When InP (F-43m) is measured, the volume is 25.27 Å³/atom (diffraction). PW91 gives WZ indium(III) phosphide a volume of 26.8 Å³/atom.